Task: estimate the SCAN+rVV10 result for SrRuSn3 (I4mm).
Answer: density of states within about 0.2 eV of the Fermi level 0.698 states/eV per atom

Q: What does PBEsol give for Hf5WZn2 (I4/mmm) (remark: doubtful: it relaxed to a cell whose proportions differ from the given one's by over 8%)?
A: The density of states within about 0.2 eV of the Fermi level is 1.083 states/eV per atom, the elastic constant C11 is 207.4 GPa, the elastic constant C12 is 80.07 GPa, the elastic constant C13 is 115.1 GPa, the elastic constant C33 is 123.1 GPa and the elastic constant C44 is 72.38 GPa.

Task: estimate the WC result for Rh2CoAl3 (P4/mmm).
Answer: density of states within about 0.2 eV of the Fermi level 0.326 states/eV per atom

Q: What does SG4 give for Pt5CuSi (P4/mmm)?
A: The density of states within about 0.2 eV of the Fermi level is 0.804 states/eV per atom, the shear modulus (Hill average) is 83.65 GPa, the Young's modulus (Hill average) is 225.4 GPa, the elastic constant C11 is 332.7 GPa, the elastic constant C12 is 219.6 GPa and the elastic constant C13 is 198.6 GPa.

Task: estimate the v2-sregTM result for BaPbTa2O6 (P4/mmm).
Answer: density of states within about 0.2 eV of the Fermi level 0.341 states/eV per atom

Task: estimate the HSE06 result for Ti3Cu2In3 (P-62m) (+1.6% biaxial strain in the (0001) plane, other dimensions held).
Answer: density of states within about 0.2 eV of the Fermi level 0.377 states/eV per atom, spin polarisation near the Fermi level -74.83 % and largest spin moment on one atom 0.303 μB

Task: estimate the r2SCAN result for cubic CaCrO3 (remark: not the ground state).
Answer: density of states within about 0.2 eV of the Fermi level 0.733 states/eV per atom, spin polarisation near the Fermi level 100 % and largest spin moment on one atom 1.749 μB
As measured, CaCrO3 (perovskite, Pnma) has an ordered moment of 1.2 μB (for Cr, quoted experimental value).

Q: What does mBEEF give for Rh2Al2Si (P-3m1) (on the lattice of Co2Al2Si)?
A: The density of states within about 0.2 eV of the Fermi level is 0.322 states/eV per atom.

Task: estimate the v2-sregTM result for CrFe3Te4 (P-43m) (-3% biaxial strain in the (001) plane, other dimensions held).
Answer: density of states within about 0.2 eV of the Fermi level 1.135 states/eV per atom, spin polarisation near the Fermi level -68.36 % and largest spin moment on one atom 2.186 μB

Task: estimate the rev-vdW-DF2 result for Pt2Se3 (R-3m) (-1% biaxial strain in the (0001) plane).
Answer: density of states within about 0.2 eV of the Fermi level 0.280 states/eV per atom, energy relative to the unstrained cell 2.251 meV/atom and mean in-plane stress, positive in tension -1.805 GPa

Task: estimate the LDA result for WPd2NiGe2 (P-4m2) (at 12 GPa).
Answer: density of states within about 0.2 eV of the Fermi level 0.984 states/eV per atom

Q: What does r2SCAN give for rutile RuO2?
A: The density of states within about 0.2 eV of the Fermi level is 0.510 states/eV per atom.

Q: What does PBEsol give for Fe3Pt2Ni (C2/m) (at 9 GPa)?
A: The density of states within about 0.2 eV of the Fermi level is 0.715 states/eV per atom, the spin polarisation near the Fermi level is -39.47 % and the largest spin moment on one atom is 2.752 μB.

Q: What does PBEsol+SOC give for Lu2Pt5Si2 (P4/mmm)?
A: The density of states within about 0.2 eV of the Fermi level is 0.340 states/eV per atom.

Task: estimate the HSE06 result for Re3Ir (Pm-3m) (+2% biaxial strain in the (001) plane, other dimensions held).
Answer: density of states within about 0.2 eV of the Fermi level 0.521 states/eV per atom, mean Fermi velocity 7.536 10⁵ m/s, energy relative to the unstrained cell 29.34 meV/atom and mean in-plane stress, positive in tension 16.31 GPa

Task: estimate the r2SCAN-L result for Ti4O5 (I4/m).
Answer: density of states within about 0.2 eV of the Fermi level 0.458 states/eV per atom

Task: estimate the SCAN+rVV10 result for cubic V3Si.
Answer: density of states within about 0.2 eV of the Fermi level 1.451 states/eV per atom

Task: estimate the WC result for Mg3Lu4Al (P4/mmm).
Answer: density of states within about 0.2 eV of the Fermi level 0.838 states/eV per atom

Task: estimate the r2SCAN result for Ga (Pa-3) (remark: doubtful).
Answer: density of states within about 0.2 eV of the Fermi level 0.391 states/eV per atom

Task: estimate the r2SCAN+rVV10 result for SiBiS (C2/m) (remark: doubtful: the k-mesh, or the interpolation on it, may be too coarse).
Answer: density of states within about 0.2 eV of the Fermi level 0.104 states/eV per atom

Q: What does LDA+SOC give for Zr6GaP2 (P-62m) (+3% biaxial strain in the (0001) plane, other dimensions held)?
A: The density of states within about 0.2 eV of the Fermi level is 0.391 states/eV per atom, the energy relative to the unstrained cell is 33.70 meV/atom and the mean in-plane stress, positive in tension is 9.197 GPa.

Q: What does WC give for Ag9Li (Pmmm)?
A: The density of states within about 0.2 eV of the Fermi level is 0.262 states/eV per atom.

Q: What does AM05 give for B1 CrC (-3% biaxial strain in the (001) plane, other dimensions held)?
A: The density of states within about 0.2 eV of the Fermi level is 0.933 states/eV per atom, the mean Fermi velocity is 3.496 10⁵ m/s, the largest spin moment on one atom is 0.000 μB, the energy relative to the unstrained cell is 40.40 meV/atom and the mean in-plane stress, positive in tension is -31.20 GPa.

Task: estimate the PBEsol result for AlB2-type WB2.
Answer: density of states within about 0.2 eV of the Fermi level 0.452 states/eV per atom, mean Fermi velocity 7.514 10⁵ m/s, shear modulus (Hill average) 162.8 GPa, Young's modulus (Hill average) 421.1 GPa, elastic constant C11 631.8 GPa and elastic constant C12 158.5 GPa

Q: What does SCAN give for Hf2Ni3Si4 (P-3m1) (on the lattice of Ti2Ni3Si4)?
A: The density of states within about 0.2 eV of the Fermi level is 0.405 states/eV per atom.

Q: What does PBEsol give for U2PtC2 (I4/mmm)?
A: The density of states within about 0.2 eV of the Fermi level is 1.770 states/eV per atom, the spin polarisation near the Fermi level is 65.64 % and the largest spin moment on one atom is 0.865 μB.

Task: estimate the PBEsol result for Nb4Ga3 (P6/mmm) (+1% uniaxial strain along [1-100]).
Answer: density of states within about 0.2 eV of the Fermi level 0.844 states/eV per atom, energy relative to the unstrained cell 0.897 meV/atom and uniaxial stress, positive in tension 1.883 GPa

Q: What does PBEsol give for MgPt4PdSb (P4/mmm)?
A: The density of states within about 0.2 eV of the Fermi level is 0.374 states/eV per atom.

Q: What does LDA give for HfZr5GaSb2 (Amm2)?
A: The density of states within about 0.2 eV of the Fermi level is 0.357 states/eV per atom.

Task: estimate the PBEsol+SOC result for AuAg (P21/m).
Answer: density of states within about 0.2 eV of the Fermi level 0.264 states/eV per atom and mean Fermi velocity 11.19 10⁵ m/s

Task: estimate the r2SCAN result for Sn3S2SeTe3 (R3).
Answer: density of states within about 0.2 eV of the Fermi level 0.189 states/eV per atom

Q: What does MN12-L give for W3Si4 (I4/mmm)?
A: The density of states within about 0.2 eV of the Fermi level is 0.175 states/eV per atom.